Calculations on MgRh6SiP3 (space group P-6m2) with r²SCAN+rVV10 yield a volume of 13.7 Å³ per atom. Calculations on HgAs2O6 (space group P-31m) with r²SCAN+rVV10 yield a volume of 11.4 Å³ per atom. In the lab, it shows a volume of 11.28 Å³/atom (293 K, diffraction). Calculations on SrMg2In2 (space group I4/mmm) with DFT (r2SCAN) yield a volume of 28.0 Å³ per atom. With r²SCAN+rVV10, we obtain for Ba2Rh2In (space group C2/c) a volume of 26.4 Å³ per atom. Calculations on ThRu2P2 (space group Pnma) with r²SCAN+rVV10 yield a volume of 16.3 Å³ per atom. With r²SCAN+rVV10, we obtain for BaNd2S4 (space group Pnma) a volume of 26.8 Å³ per atom. With DFT (r2SCAN), we obtain for Ba3Y2WO9 (space group Immm) a volume of 15.5 Å³ per atom. Calculations on SrGaAlSe4 (space group P4/nbm) with r²SCAN+rVV10 yield a volume of 26.5 Å³ per atom.